Simulation summary

Task: estimate the PET-MAD-S 1.6 (machine-learned potential) result for BaMg2Zn2 [I4/mmm] (remark: without LO-TO splitting).
Answer: highest Γ-point phonon frequency 215 1/cm

Q: What does PET-MAD-S 1.6 (machine-learned potential) give for Pt<sub>6</sub>Mg<sub>2</sub>B [No. 225]?
A: The K<sub>0</sub> is 173 GPa.

Task: estimate the mBEEF result for SnSi<sub>2</sub>Ge<sub>3</sub>N<sub>8</sub> [No. 6].
Answer: heat of formation -0.42 eV per atom

Task: estimate the SCAN result for NbW<sub>2</sub>HfSi<sub>4</sub> [No. 25].
Answer: electronic DOS in a window of about ±0.2 eV centered on the Fermi energy 0.478 states/eV per atom

Q: What does HISS give for PtV<sub>5</sub> [No. 65]?
A: The volume is 13.1 Å³ per atom.

Task: estimate the AM05 result for In4RhCu [I422] (remark: doubtful: it includes the strain energy of another functional's geometry).
Answer: heat of formation -0.17 eV per atom

Q: What does BEEF-vdW give for K<sub>2</sub>Rb<sub>3</sub>CsAs<sub>2</sub> [No. 156] (at 2 GPa) (remark: doubtful: the gap is so narrow that the bands may be crossed or inverted)?
A: The calculated band-gap energy is 0.09 eV.

Q: What does LDA give for In<sub>2</sub>AlCo<sub>4</sub>Ge [No. 47]?
A: The net magnetization is 0.21 Bohr magnetons per atom.

Q: What does PBEsol give for AlInSc<sub>2</sub>N<sub>4</sub> [No. 166]?
A: The heat of formation is -1.28 eV per atom.

Q: What does HSE06 give for Tl<sub>4</sub>ICl<sub>3</sub> [No. 8]?
A: The calculated band-gap energy is 2.77 eV.

Q: What does HSE06 give for InAg<sub>2</sub> [No. 8]?
A: The electronic DOS in a window of about ±0.2 eV centered on the Fermi energy is 0.238 states/eV per atom.

Q: What does SCAN give for Al<sub>2</sub>PAs [No. 122]?
A: The volume is 21.6 Å³ per atom.

Task: estimate the r²SCAN+rVV10 result for AuCo<sub>3</sub>Ca<sub>2</sub> [No. 166] (-1% biaxial strain in the (10-10) plane).
Answer: calculated band-gap energy 0.00 eV

Task: estimate the r²SCAN+D3(BJ) result for PN2F5 [P1] (at 3 GPa) (remark: doubtful).
Answer: volume 12.9 Å³ per atom

Q: What does evGW0@PBEsol give for BeHgMg2Se4 [R3m] (on the lattice of BeHgMg2S4)?
A: The calculated band-gap energy is 2.14 eV.

Q: What does PET-OMAD-S (machine-learned potential) give for SrAlGa4 [P6/mmm]?
A: The K<sub>0</sub> is 49 GPa.

Task: estimate the LDA result for As1 Br6 K2 Tl1 [R3, rhombohedral].
Answer: volume 33.1 Å³ per atom

Q: What does r²SCAN give for ScY<sub>5</sub>N<sub>6</sub> [No. 12] (remark: doubtful)?
A: The conduction-band effective mass is 0.21 mₑ.

Task: estimate the SCAN+rVV10 result for Sc<sub>2</sub>MgSiO<sub>6</sub> [No. 148].
Answer: volume 9.7 Å³ per atom

Q: What does r²SCAN-L give for β-cristobalite-type GeO2 [I-42d] (-1.2% uniaxial strain along [001])?
A: The volume is 15.9 Å³ per atom.
When unstrained GeO2 (P42/mnm) is measured, the volume is 9.26 Å³/atom (diffraction).

Q: What does WC give for zinc-blende CdS [F-43m] (+1% biaxial strain in the (110) plane)?
A: The E(ε) − E(0) is 1.243 meV/atom and the average in-plane normal stress (+ tensile, − compressive) is 0.909 GPa.

Q: What does r²SCAN give for Ru<sub>7</sub>Ag [No. 123] (on the lattice of AgCu7)?
A: The average nearest-neighbor distance is 2.525 Å and the mean distance d<sub>avg</sub> of the 12 nearest atoms from the Ru site is 2.579 Å.

Task: estimate the r²SCAN result for Cd<sub>2</sub>SrO<sub>3</sub> [No. 71].
Answer: lowest optical phonon frequency at Γ (imaginary shown as negative) -125.7 1/cm

Task: estimate the v2-sregTM result for SnInLi<sub>6</sub> [No. 187] (on the lattice of Mg6InSn).
Answer: calculated band-gap energy 0.00 eV

Task: estimate the HSE06 result for LiTi2As3 [P-4m2].
Answer: electronic DOS in a window of about ±0.2 eV centered on the Fermi energy 0.212 states/eV per atom, arithmetic mean of the Voigt and Reuss shear moduli 52.23 GPa, Hill-averaged Young's modulus 135.1 GPa, stiffness matrix element C11 188.7 GPa, stiffness matrix element C12 81.70 GPa and stiffness matrix element C13 60.04 GPa

Task: estimate the PBEsol result for PbCuPtMg [No. 216] (remark: without LO-TO splitting).
Answer: highest Γ-point phonon frequency 221 1/cm

Q: What does r²SCAN give for AgBC<sub>4</sub>P<sub>3</sub>N [No. 160] (remark: doubtful: two programs disagree under PBEsol)?
A: The c lattice constant is 10.27 Å.

Task: estimate the PBEsol result for RbBrF<sub>2</sub> [No. 166] (-0.75% biaxial strain in the (0001) plane).
Answer: static relative permittivity 5.4

Q: What does TM give for ZnCd<sub>2</sub>SSe<sub>2</sub> [No. 156] (remark: doubtful: it includes the strain energy of another functional's geometry)?
A: The heat of formation is -0.55 eV per atom.

Q: What does PBEsol give for Al<sub>2</sub>W [No. 63] (at 1.5 GPa)?
A: The electronic DOS in a window of about ±0.2 eV centered on the Fermi energy is 0.267 states/eV per atom.

Q: What does PET-OMAD-S (machine-learned potential) give for NaSnH [Ama2]?
A: The heat of formation is -0.12 eV per atom.

Q: What does PBEsol give for Pt<sub>2</sub>MgSi [No. 139] (on the lattice of MgPt2Ga)?
A: The calculated band-gap energy is 0.00 eV.